Ba2OsH6 (space group Fm-3m) was studied in PBEsol (remark: without LO-TO splitting), where its highest optical phonon frequency at Γ equals 1852 cm-1. the Mg-Y-Au compound MgY<sub>2</sub>Au (space group P4/mmm) was studied in HSE06 (remark: without LO-TO splitting), where its highest optical phonon frequency at Γ equals 230 cm-1. copper silicide (Cu<sub>2</sub>Si) (space group Immm) was studied in PBEsol (remark: without LO-TO splitting), where its highest optical phonon frequency at Γ equals 295 cm-1. Al<sub>2</sub>AsIn<sub>3</sub>Sb<sub>4</sub> (space group R3m) (at 0.5 gigapascals) was studied in PBEsol (remark: without LO-TO splitting), where its highest optical phonon frequency at Γ equals 347 cm-1. the Ni-Nb-Al compound NiNbAl<sub>2</sub> (space group P4/mmm) was studied in PET-OMat-S (machine-learned potential) (remark: without LO-TO splitting), where its highest optical phonon frequency at Γ equals 374 cm-1. Ni2Ga2Al (space group P-3m1) (+1% biaxial strain in the (0001) plane, other dimensions held) was studied in PET-OMAD-S (machine-learned potential) (remark: without LO-TO splitting), where its highest optical phonon frequency at Γ equals 339 cm-1. yttrium dialuminide (space group P6/mmm) was studied in HSE06 (remark: without LO-TO splitting), where its highest optical phonon frequency at Γ equals 366 cm-1. Within PBEsol+D3(BJ), zinc-blende mercuric selenide (space group F-43m) (-0.5% uniaxial deformation along [111]) (remark: without LO-TO splitting) is found to have a highest optical phonon frequency at Γ of 137 cm-1. When unstrained HgSe (F-43m) is measured, the highest zone-centre phonon is 133 cm⁻¹ (90 K, Raman scattering).